Crystal & Space group & experiment & Functional & Result \\
\hline
GdRu5Si3 & #129 & - & r2SCAN & magnetic moment 0.6 μB/atom \\
Y2B3C2 & #65 & - & r2SCAN & magnetic moment 0.0 μB/atom \\
Pb2OI2 & #72 & - & r2SCAN+rVV10 & magnetic moment 0.0 μB/atom \\
L12 Ni3Pt & #221 & - & PBE & volume 12 Å³ per atom \\
BaZr2O5 & #12 & - & HSE06 & calculated direct gap E_g^dir 5.00 eV \\
CsMgBi & #129 & - & HSE06 & calculated energy band gap 1.0 eV \\
Ca2PdPt2Be & #12 & - & r2SCAN & calculated energy band gap 0.0 eV \\
BiCl3 & #11 & - & DD-r2SCANH with spin-orbit coupling & excess of the smallest direct bandgap over the fundamental bandgap at the DD-r2SCANH level 0.20 eV \\
Sr2MnCrO6 & #225 & - & r2SCAN+U & volumetric mass density 5.68 g/cm^3; D(E_F) 0.29 per eV per atom \\
Ba2YInTe5 & #36 & volume 35.49 Å³/atom (153 K, diffraction) & PBE & volume 37 Å³ per atom \\
Hf2Ni3Si & #194 & - & r2SCAN & volumetric mass density 11.35 g/cm^3; E_compound − E_competing phases 50 meV atom⁻¹; cohesive energy E_c 5.88 eV/atom; D(E_F) 0.72 per eV per atom \\
NbIn9 & #129 & - & r2SCAN & calculated energy band gap 0.0 eV \\